Computed values

Task: estimate the GGA-PBEsol result for CaCuZn2Se4 [I-42m] (-1.2% uniaxial strain along [110]) (remark: doubtful: the average over energy may be far from the value at the Fermi level itself, and can even change the other way).
Answer: electronic density of states near the Fermi level (within about 0.2 eV) 0.922 states/eV per atom

Task: estimate the vdW-DF3-opt1 result for Zr3Sb4 [I4/mmm, No. 139] (remark: doubtful: it includes the strain energy of another functional's geometry).
Answer: E_f -0.6 eV per atom

Task: estimate the GGA-PBEsol result for BaPbHgO2Br2 [Cm, No. 8].
Answer: bulk elastic modulus 35 GPa

Task: estimate the GGA-PBEsol result for BeAu2GeO4 [I-4, No. 82].
Answer: min. optical phonon freq. at Γ (imag. as negative) -90.19 cm^-1

Q: What does rVV10 give for Li7BiO6 [R3, No. 146] (remark: doubtful: it includes the strain energy of another functional's geometry)?
A: The E_f is -1.9 eV per atom.

Q: What does r²SCAN give for MgZnGe [P63/mmc, No. 194]?
A: The E_f is -0.1 eV per atom.

Q: What does DD-RSH-CAM give for AlSI [P21/m, No. 11]?
A: The computed bandgap is 3.1 eV.

Q: What does SevenNet-l3i5+D3(BJ) (machine-learned potential) give for HfTiSi2O8 [I-4m2, No. 119]?
A: The E_f is -3.0 eV per atom.

Q: What does AM05+U give for Pb4CdS2Se3 [R-3m] (on the lattice of Pb4MgS2Se3) (remark: doubtful)?
A: The electron band mass is 0.13 m_0.

Q: What does LC-ωPBE give for KCdFBrCl [Pm, No. 6] (Pm order with 57% unlike pairs)?
A: The computed bandgap is 9.9 eV.

Task: estimate the SevenNet-0 (machine-learned potential) result for Cu2Co8In5Ga [I4/mmm, No. 139] (remark: without LO-TO splitting).
Answer: ω_max(Γ) 238 cm^-1

Task: estimate the GGA-PBEsol result for CoPt2Ni3 [Pmmm] (at 4 GPa).
Answer: reflectance at 589 nm 70.55 %, n(589 nm) 2.389, k (589 nm) 4.579, n(193 nm) 1.384 and k (193 nm) 1.666

Q: What does GGA-PBEsol give for Cr5Ge3C [P63/mcm] (-3.6% uniaxial strain along [0001])?
A: The mean transverse normal strain is 0.859 %.

Task: estimate the r²SCAN result for LaGe2BiO6 [R-3m].
Answer: orientationally averaged effective hole mass (harmonic average) 3.802 m_0

Q: What does r²SCAN give for Li3PdGa3Sn2 [P-62m, No. 189]?
A: The E_f is -0.4 eV per atom.

Q: What does LDA give for PbS2 (lead(IV) sulfide) [I4/mcm, No. 140] (remark: doubtful: it includes the strain energy of another functional's geometry)?
A: The E_f is -0.4 eV per atom.

Q: What does LDA give for Nb3Co2NiSi3 [P3m1, No. 156] (remark: doubtful: it includes the strain energy of another functional's geometry)?
A: The E_f is -0.3 eV per atom.

Task: estimate the GGA-PBEsol result for RhPdAs [P4/nmm, No. 129] (-0.8% uniaxial strain along [100]).
Answer: electronic density of states near the Fermi level (within about 0.2 eV) 0.147 states/eV per atom, strain energy per atom 0.433 meV per atom and σ (uniaxial, tension positive) -1.102 GPa

Task: estimate the mBEEF result for WTiS2Se2 [P3m1, No. 156] (remark: doubtful: it includes the strain energy of another functional's geometry).
Answer: E_f -0.8 eV per atom

Q: What does GGA-PBEsol give for LaLuNi4Ga2 [P-6m2, No. 187] (remark: without LO-TO splitting)?
A: The ω_max(Γ) is 251 cm^-1.

Task: estimate the optPBE-vdW result for Ni3Pt5Si4 [I-42m] (I-42m order with 75% unlike pairs).
Answer: mean atomic volume 15 Å3/atom

Q: What does GGA-PBEsol give for In2Ga5P7 [R3m, No. 160] (+3% uniaxial strain along [0001])?
A: The electron band mass is 0.08 m_0.

Q: What does r²SCAN give for CeMnNiGe2 [I-4m2, No. 119] (remark: doubtful: the average over energy may be far from the value at the Fermi level itself, and can even change the other way)?
A: The electronic density of states near the Fermi level (within about 0.2 eV) is 1.129 states/eV per atom and the spin polarization near the Fermi level is 63.10 %.

Q: What does LDA+U give for GdSc2ZnN [P4/mmm, No. 123] (at 10 GPa)?
A: The electronic density of states near the Fermi level (within about 0.2 eV) is 0.716 states/eV per atom, the spin polarization near the Fermi level is -17.34 % and the maximum spin magnetic moment on a single atom is 6.955 μB.

Q: What does HSE03 give for Sc4Ag2CuAl [R-3m] (remark: doubtful: differences from other cells or methods may come from unequal k-meshes, smearings or other settings)?
A: The elastic modulus C44 is 36.93 GPa.

Q: What does optPBE-vdW give for Hf2Rh2GaAl [P-6m2, No. 187]?
A: The E_f is -0.7 eV per atom.

Q: What does GGA-PBEsol give for BaSrScFeO6 [F-43m, No. 216] (remark: not the ground state; doubtful: the gap is so narrow that the bands may be inverted)?
A: The orientationally averaged effective hole mass (harmonic average) is 1.183 m_0.

Q: What does SevenNet-0 (machine-learned potential) give for Hg4GeSTe4 [I4mm, No. 107]?
A: The min. optical phonon freq. at Γ (imag. as negative) is -43.51 cm^-1.

Task: estimate the AM05 result for V2Pd3Pt3 [Pmmm, No. 47] (on the lattice of Nb2Pd3Pt3).
Answer: net magnetic moment μ 0.1 Bohr magnetons per atom

Task: estimate the GGA-PBEsol result for SrCd2YTe4 [P2/m] (remark: without LO-TO splitting).
Answer: ω_max(Γ) 162 cm^-1

Q: What does PET-OMat-S (machine-learned potential) give for Sn5SSe4 [I4/m, No. 87]?
A: The bulk elastic modulus is 49 GPa.

Task: estimate the PET-OMat-S+D3(BJ) (machine-learned potential) result for C14H14N4O6 [P-1, No. 2] (at 2 GPa).
Answer: mean atomic volume 8 Å3/atom
Experimentally, C14H14N4O6 (P-1) at ambient pressure has a volume of 9.12 Å³/atom (100 K, diffraction).